First-principles data

Crystal & Space group & Case & Method & Remark & Result & expt. \\
\hline
Nb₂TiVS₈ & Cm, no. 8 & - & AM05 & - & net magnetic moment 0.1 μB per atom & - \\
Sr₃Ti₂SnO₉ & P4/mmm, no. 123 & -0.8% uniaxial strain parallel to [001] & GGA-PBEsol & - & mean electron effective mass 0.61 electron masses & - \\
Ta3NbO10 & Pm & +0.5% uniaxial strain along [001] & PET-OMat-S (machine-learned potential) & - & volume 14 Å³ per atom & - \\
Li2Pb2Mg2O5 & P-3m1 & - & MACE-MPA-0 (machine-learned potential) & without LO-TO splitting & highest zone-center phonon frequency 538 cm⁻¹ & - \\
TiSSe & - & 2D slab, uniaxial strain of +1.2% in the sheet plane, transverse to the shortest primitive vector & GGA-PBEsol & doubtful & density of states within about 0.2 eV of the Fermi level 0.205 states/eV per atom & - \\
β-lithium aluminide & Fd3̄m, no. 227 & +1% uniaxial strain parallel to [001] & GGA-PBE & - & volume 16 Å³ per atom & - \\
ilmenite TiFeO₃ & - & -2.4% isotropic strain within the (0001) plane & GGA-PBE & - & volume 10 Å³ per atom & unstrained TiFeO3 (R-3): volume 10.53 Å³/atom (diffraction) \\
MgCu₄Sn & F4̄3m, no. 216 & - & RPBE+D3 & - & volume 14 Å³ per atom & - \\
LiBaP & P6̄2m, no. 189 & +2.4% isotropic strain within the (0001) plane & MACE-MPA-0 (machine-learned potential) & without LO-TO splitting & highest zone-center phonon frequency 257 cm⁻¹ & - \\
Sb2S3 & - & sheet & LAK & - & ionization potential 5.5 eV & - \\
GdB2C2 & P4/mbm & - & r²SCAN & - & net magnetic moment 1.4 μB per atom & - \\
molybdenum disulphide & - & 2D slab, in-plane εxx = εyy = -1.2% & LDA & - & ionization potential 6.0 eV & - \\
WO₂Cl & P4/mmm, no. 123 & +0.8% isotropic strain within the (001) plane & LDA & - & density 6.154 g/cm³; mean distance to the nearest neighbour 2.010 Å & - \\
GeSi₂O₆ & C222, no. 21 & +2% uniaxial strain parallel to [001] & rigid-ion Morse (force field) & - & energy relative to the unstrained cell 1.652 meV/atom; uniaxial stress, positive in tension 1.836 GPa & - \\
CaZn₃O₄ & Pmm2, no. 25 & - & MACE-MPA-0+D3(BJ) (machine-learned potential) & - & formation energy -1.9 eV per atom & - \\
WC-type NbN & P-6m2 & +1% biaxial strain in the (0001) plane & LDA & - & volume 11 Å³ per atom & unstrained NbN (P-6m2): volume 10.44 Å³/atom (diffraction) \\